{"compound": "Be4P6N12Se", "space_group": "#217", "method": "r2SCAN", "bulk modulus B [GPa]": 166}
{"compound": "Rh2O3", "space_group": "R-3c", "method": "r2SCAN", "bulk modulus B [GPa]": 251}
{"compound": "RhOF", "space_group": "Pna21", "method": "r2SCAN", "bulk modulus B [GPa]": 178}
{"compound": "InI", "space_group": "Fm-3m", "method": "r2SCAN", "bulk modulus B [GPa]": 16}
{"compound": "TcO2", "space_group": "P42/mnm", "method": "r2SCAN", "bulk modulus B [GPa]": 249}
{"compound": "Li2ThN2", "space_group": "#164", "method": "r2SCAN", "bulk modulus B [GPa]": 120}
{"compound": "LuSiCN", "space_group": "#166", "method": "r2SCAN", "bulk modulus B [GPa]": 174}
{"compound": "Ac2BrF5", "space_group": "#147", "method": "r2SCAN", "bulk modulus B [GPa]": 35}
{"compound": "TlPaO3", "space_group": "Pm-3m", "method": "r2SCAN", "bulk modulus B [GPa]": 147}
{"compound": "MgTiW3N6", "space_group": "#182", "method": "r2SCAN", "bulk modulus B [GPa]": 283}
{"compound": "PdAg2S", "space_group": "Cmcm", "method": "r2SCAN", "bulk modulus B [GPa]": 85}
{"compound": "ScTaC2", "space_group": "#166", "method": "r2SCAN", "bulk modulus B [GPa]": 244}
{"compound": "MgPt3O6", "space_group": "Cmmm", "method": "r2SCAN", "bulk modulus B [GPa]": 211}
{"compound": "chlorargyrite (AgCl)", "method": "r2SCAN", "bulk modulus B [GPa]": 51, "expt.": "bulk modulus 43.9 GPa"}
{"compound": "ZnIn2Al2O7", "space_group": "#160", "method": "r2SCAN", "bulk modulus B [GPa]": 195}
{"compound": "Cu3Ga4Al", "space_group": "R-3m", "method": "r2SCAN", "bulk modulus B [GPa]": 99}
{"compound": "RuB4S4", "space_group": "#1", "method": "r2SCAN", "bulk modulus B [GPa]": 138}
{"compound": "Mg2BeF6", "space_group": "#162", "method": "r2SCAN", "bulk modulus B [GPa]": 124}
{"compound": "Pd2CuAg7", "space_group": "#6", "method": "r2SCAN", "bulk modulus B [GPa]": 121}
{"compound": "Li2SiO3", "space_group": "Cmc21", "method": "r2SCAN", "bulk modulus B [GPa]": 82}
{"compound": "ScW4N6", "space_group": "#162", "method": "r2SCAN", "bulk modulus B [GPa]": 305}
{"compound": "TaO(AsO4)", "space_group": "#62", "method": "r2SCAN", "bulk modulus B [GPa]": 122}
{"compound": "KSiHS", "space_group": "#11", "method": "r2SCAN+rVV10", "bulk modulus B [GPa]": 26}
{"compound": "Al3IrO6", "space_group": "#146", "method": "r2SCAN", "bulk modulus B [GPa]": 253}
{"compound": "CuRhSnS4", "space_group": "#74", "method": "r2SCAN", "bulk modulus B [GPa]": 96}
{"compound": "PON", "space_group": "P32", "method": "r2SCAN", "bulk modulus B [GPa]": 88, "expt.": "PON (alloy, I-42d): bulk modulus 71 GPa (X-ray diffraction in a diamond anvil cell to 48 GPa)"}
{"compound": "Ir5Ga4Sn", "space_group": "#107", "method": "r2SCAN", "bulk modulus B [GPa]": 219}
{"compound": "PdPtCu", "space_group": "#164", "method": "r2SCAN", "bulk modulus B [GPa]": 207}